First-principles data

rev-vdW-DF2 run on alpha-diselenium dibromide, (010) in-plane biaxial strain of +1.6%, no out-of-plane cell relaxation finished: computed electronic band gap = 0.85 eV
HSE06@PBE run on niningerite (magnesium sulphide), (001) in-plane biaxial strain of +3%, no out-of-plane cell relaxation finished: computed electronic band gap = 3.57 eV
DFT (PBEsol) run on B1 cadmium(II) sulfide (remark: doubtful: the gap is so narrow that the bands may be crossed or inverted) finished: computed electronic band gap = 0.10 eV [experimental value: CdS (P63mc): band gap 2.42 eV (bulk)]
PBE+D4 run on ordered GaTe0.25Se0.75 (space group P3m1), uniaxial [1-100] strain of +1.5%, laterally clamped finished: computed electronic band gap = 0.31 eV
PBE+D4 run on KLiSe (space group P4/nmm), +0.8% uniaxial strain along [100] finished: computed electronic band gap = 2.63 eV
DFT (PBEsol) run on Na3SbO3 (space group I-43m) finished: computed electronic band gap = 3.03 eV
RPBE run on Ta3Al3N8 (space group R-3m) finished: computed electronic band gap = 1.40 eV
GW (G₀W₀@PBE) run on ordered Cd0.5Zn0.5S0.5Se0.5 (space group P3m1) finished: computed electronic band gap = 1.44 eV [experimental value: Cd0.5Zn0.5S0.5Se0.5 (wurtzite, P63mc): band gap 2.45 eV (film, 300 K, optical transmission)]
HSE06@PBE run on KCsTeCl6 (space group F-43m), +2% uniaxial deformation along [110] finished: computed electronic band gap = 3.46 eV
DFT (PBE) run on TaPbSbO6 (space group F-43m) finished: computed electronic band gap = 1.87 eV
DFT-LDA run on IrMo2 (space group Fm-3m) finished: computed electronic band gap = 0.00 eV
GW (G₀W₀@PBE) run on LaNbO4 (space group P-4m2) finished: computed electronic band gap = 2.29 eV [experimental value: LaNbO4 (C2/c): optical gap 4.35 eV (from a fit that allows for excitons, at an unstated temperature, by diffuse reflectance, on a powder)]
DFT-LDA run on ZnAl (space group P4/mmm) finished: computed electronic band gap = 0.00 eV
WC run on double perovskite strontium magnesium tungstate (space group I4/m) finished: computed electronic band gap = 3.00 eV [experimental value: optical gap 3.6 eV (at room temperature, from the onset of optical absorption)]
DFT (PBEsol) run on Au3Ag3In2 (space group Pmm2) finished: computed electronic band gap = 0.00 eV
HSE06 hybrid DFT run on Zr2BiLiO6 (space group P4/mmm) finished: computed electronic band gap = 3.06 eV
HSE06@PBE run on SnCaO2, atomically thin sheet, in-plane strain: -0.8%, biaxial finished: computed electronic band gap = 2.64 eV
rev-vdW-DF2 run on AuBr (space group P42/ncm), +1.6% biaxial strain in the (001) plane, other dimensions held finished: computed electronic band gap = 1.28 eV
DFT (PBEsol) run on GeC2O6 (space group C222) finished: computed electronic band gap = 4.27 eV
DFT (PBEsol) run on Al4Ni3Pt (space group P4/mmm), biaxially strained by +1.6% in the (001) plane finished: computed electronic band gap = 0.00 eV
HSEsol run on PbHgSeTe (space group R3m) finished: computed electronic band gap = 0.58 eV
DFT (PBE) run on Ni5Fe (space group P-3m1), uniaxial [0001] strain of +2.4%, laterally clamped finished: computed electronic band gap = 0.00 eV
r2SCAN meta-GGA run on ordered In0.25Ga0.25Al0.5As0.5Sb0.5 (space group Pm), biaxially strained by -2.4% in the (001) plane finished: computed electronic band gap = 0.00 eV
DFT-LDA run on Mo2NbTi (space group Imm2), (001) in-plane biaxial strain of +2.4%, no out-of-plane cell relaxation finished: computed electronic band gap = 0.00 eV